Al2CS (R3m) was studied in LDA, where its lowest zone-center optical phonon frequency (negative if imaginary) equals 144.8 cm⁻¹.
Sn4CuFe6 (R-3m) (at a pressure of 20 GPa) was studied in PBEsol, where its DOS within ~0.4 eV of EF equals 0.701 states/eV per atom, its DOS spin polarization near EF equals -34.01 % and its maximum local spin moment equals 1.909 μ_B.
Within revTPSS, ZrHf3O8 (I-42m) is found to have a calculated energy band gap of 4.5 eV.
Ti2CaS4 (P2/m) was studied in r2SCAN, where its DOS within ~0.2 eV of EF equals 0.594 states/eV per atom.
InSc2N3 (P-3m1) ((10-10) in-plane biaxial strain of -2%) was studied in r2SCAN (remark: without LO-TO splitting), where its highest phonon wavenumber at q = 0 (without LO–TO splitting) equals 671 cm⁻¹.
In experiments on NaCl (Fm-3m), the band gap is 8.5 eV. rock-salt NaCl (Fm-3m) was studied in PBE0, where its calculated energy band gap equals 7.3 eV.
InCuLa4O8 (C2/m) was studied in SevenNet-0 (machine-learned potential), where its formation enthalpy equals -2.7 eV/atom.
Within r2SCAN, hcp Zr (-1% strain applied along the [11-20] axis) is found to have a DOS within ~0.2 eV of EF of 0.856 states/eV per atom, an average Fermi velocity of 3.733 10⁵ m/s, an energy difference ΔE with respect to the unstrained lattice of 1.030 meV per atom and a uniaxial stress (tension positive) of -1.247 GPa.
InLiO2 (R-3m) was studied in MACE-MPA-0 (machine-learned potential), where its Hill-averaged shear modulus GH equals 42.75 GPa, its VRH-averaged elastic modulus E equals 111.4 GPa, its stiffness matrix element C11 equals 219.6 GPa, its stiffness matrix element C12 equals 78.11 GPa, its stiffness matrix element C13 equals 34.90 GPa and its stiffness matrix element C33 equals 143.0 GPa.
In the lab, ZrGeO4 (I41/a) shows a highest zone-centre phonon of 802 cm⁻¹ (powder, Raman spectroscopy). ZrGeO4 (P-4m2) was studied in rigid-ion Morse (force field) (remark: without LO-TO splitting), where its highest phonon wavenumber at q = 0 (without LO–TO splitting) equals 1000 cm⁻¹.
Li4MoFe3P4 (Amm2) was studied in SevenNet-l3i5 (machine-learned potential), where its bulk modulus B equals 73 GPa.
Al2GaInN4 (P-42m) (shear strain of +6.75% between the [110] and [001] directions) was studied in GW (G0W0@PBE), where its calculated minimum direct band gap equals 2.939 eV.
RuMn3O8 (Pm) (-0.8% uniaxial strain along [100]) was studied in MS2 (remark: not the ground state), where its net magnetic moment μ equals 0.7 μ_B/atom.
SnSi2O6 (C2) (-2.4% biaxial strain in the (100) plane) was studied in rigid-ion Morse (force field), where its energy difference ΔE with respect to the unstrained lattice equals 2.930 meV per atom and its average of the two in-plane principal stresses (tension taken as positive) equals -1.394 GPa.
Ta2ScLuO8 (P2) was studied in SevenNet-l3i5 (machine-learned potential) (remark: without LO-TO splitting), where its highest phonon wavenumber at q = 0 (without LO–TO splitting) equals 797 cm⁻¹.
Within PBE, PtVSi (F-43m) is found to have a formation enthalpy of -0.5 eV/atom.
A nanosheet of GaIn3Te4 was studied in HSE06@PBE (remark: doubtful), where its ionisation energy equals 5.8 eV.
Within PBE, CrHf2Ta3Sb2 (Pm) is found to have a net magnetic moment μ of 0.1 μ_B/atom.
La4Al3FeO12 (Im-3m) (+1.2% biaxial strain in the (001) plane) was studied in SevenNet-0 (machine-learned potential), where its energy difference ΔE with respect to the unstrained lattice equals 3.197 meV per atom and its average of the two in-plane principal stresses (tension taken as positive) equals 3.692 GPa.
TiVCo2Si2 (P21/m) (+1% biaxial strain in the (001) plane) was studied in LDA, where its volume per atom equals 12 Å3/atom.
SnPbSTe (Pmm2) (+1% (001) biaxial strain, out-of-plane dimension fixed) was studied in SevenNet-l3i5 (machine-learned potential), where its energy difference ΔE with respect to the unstrained lattice equals 1.454 meV per atom and its average of the two in-plane principal stresses (tension taken as positive) equals 0.712 GPa.
Within PBE, AlBP2 (Pm) is found to have a volume per atom of 16 Å3/atom.
Within WC, W2MoN3 (Amm2) (remark: doubtful: it includes the strain energy of another functional's geometry) is found to have a formation enthalpy of -0.6 eV/atom.
Pt8GeSi3 (P2/m) ((001) in-plane biaxial strain of +1%) was studied in PET-OMAD-S (machine-learned potential), where its energy difference ΔE with respect to the unstrained lattice equals 2.666 meV per atom and its average of the two in-plane principal stresses (tension taken as positive) equals 2.707 GPa.